- Ruddlesden-Popper Ba2PbO4 in #139, (001) surface plane, 6.6 Å thick layer: PBE0@PBE calculated band gap Eg 3.29 eV [measured: Ba2PbO4 (I4/mmm): optical gap 1.45 eV (from a Tauc plot, at an unstated temperature, by diffuse reflectance, on a powder)]
- HfSiO4 in #119, (100) surface plane, 3.7 Å thick layer: HSE06@PBE calculated band gap Eg 5.51 eV [measured: bulk HfSiO4 (amorphous): band gap 6.0 eV]
- CaBaS2 in R-3m: HSE06@PBE calculated band gap Eg 3.00 eV
- AlNbO4 in #65: PBE calculated band gap Eg 1.45 eV
- Mg3Zn2O5 in C2/m, (100) surface, 8.6 Å film: LDA (remark: doubtful: the gap is so narrow that the bands may be crossed or inverted) calculated band gap Eg 0.02 eV
- AuCuFe2Bi2 in #115: PBE calculated band gap Eg 0.00 eV
- NbWO4 in #119: PBE calculated band gap Eg 0.00 eV
- ZnGa2S4, film with its surfaces parallel to the (101) planes, thickness ≈ 9 Å, indices referred to the ordered cell, Te substituted for the outermost S: SCAN calculated band gap Eg 1.84 eV
- HfTiBr8 in #3: PBE+D3(BJ) calculated band gap Eg 1.72 eV
- 1T-SnS2, ultrathin sheet, 4-layer-thick film: LDA (VWN) calculated band gap Eg 1.23 eV [measured: SnS2 (P-3m1): band gap 2.27 eV (monolayer)]
- Nb2O5 in P21/m: optB88-vdW calculated band gap Eg 2.53 eV [measured: Nb2O5 (phase not stated): band gap 3.4 eV (approximate)]
- sudburyite (PdSb) in P63/mmc: revPBE calculated band gap Eg 0.00 eV [measured: band gap 0 eV (B8_1, a metal, no gap)]
- Ag3Sb in Pmmn, (100) surface, 4.8 Å film: PBE+D3(BJ) calculated band gap Eg 0.00 eV [measured: bulk Ag3Sb (phase not stated): band gap 0 eV (metallic, no gap)]
- HfO2 in #137, (100) surface plane, 19.7 Å thick layer: HSE06@PBE calculated band gap Eg 5.49 eV [measured: bulk HfO2 (phase not stated): band gap 5.68 eV]
- CoNiSi2 in #26, (010) surface plane, 11.5 Å thick layer: LDA calculated band gap Eg 0.00 eV
- Cd2PCl in #160, (11-20) surface plane, 10.8 Å thick layer: r2SCAN calculated band gap Eg 1.18 eV
- CuPt-ordered Ga2PAs, (11-20) surface plane, 3.9 Å thick layer: PBEsol calculated band gap Eg 1.63 eV [measured: bulk Ga2PAs (alloy, F-43m): band gap 2.0 eV (300 K)]
- AgAlS2 in P3m1, (11-20) surface, 15.7 Å film: PBE calculated band gap Eg 1.59 eV [measured: bulk AgAlS2 (chalcopyrite, I-42d): band gap 3.13 eV]
- MgZn2O3 in #71, (001) surface plane, 18.0 Å thick layer: HSE06@PBE calculated band gap Eg 2.63 eV [measured: MgZn2O3 (alloy, P63mc): band gap 3.99 eV (film, optical transmission)]
- pyrite-type CdS2 in Pa-3, (001) surface, 15.7 Å film: PBE+rVV10L (remark: doubtful: the k-points may have missed a band edge, or a crossing of bands) calculated band gap Eg 1.29 eV
- TiNiSi2 in #59: RPBE calculated band gap Eg 0.00 eV
- GeBiSbTe4 in #160, ultrathin sheet, 1L nanosheet: rev-vdW-DF2 calculated band gap Eg 0.34 eV [measured: bulk GeBiSbTe4 (trigonal, R-3m): band gap 0.2 eV]
- cubic Ag2O, (111) surface plane, 8.1 Å thick layer: HSEsol calculated band gap Eg 1.56 eV [measured: bulk Ag2O (Pn-3m): band gap 1.2 eV]
- luzonite-type AlGa3As4: PBE0@PBE calculated band gap Eg 2.21 eV [measured: Ga0.75Al0.25As (alloy, F-43m): band gap 1.81 eV (film, 300 K, direct, reflectivity)]
- PdTe, film with its surfaces parallel to the (11-20) planes, thickness t ≈ 10 Å: HSE06 calculated band gap Eg 0.00 eV
- InGaPSb in #160, (11-20) surface plane, 8.4 Å thick layer: PBEsol calculated band gap Eg 0.83 eV
- YSc2InN4 in #119, (100) surface plane, 11.5 Å thick layer: PBEsol calculated band gap Eg 1.00 eV
- rock-salt PbTe, (110) surface plane, 9.1 Å thick layer: HSE03 calculated band gap Eg 1.18 eV [measured: bulk PbTe (Fm-3m): band gap 0.32 eV (298 K)]
- Cu2PdSn in #11: PBEsol calculated band gap Eg 0.00 eV
- PdPt, film with its surfaces parallel to the (101) planes, film thickness ~11 Å, {111}-oriented with respect to the parent cubic axes, Ni in place of the outermost Pd: PBE calculated band gap Eg 0.00 eV
- CdGeN2, film with its surfaces parallel to the (11-20) planes, thickness ≈ 8 Å, indices referred to the ordered cell, Hg substituted for the outermost Cd: PBEsol calculated band gap Eg 0.33 eV
- ScInN2, film with its surfaces parallel to the (11-20) planes, parent-cubic {110} orientation, with a thickness of about 8 Å: PBEsol (remark: doubtful: the gap is so narrow that the bands may be crossed or inverted) calculated band gap Eg 0.05 eV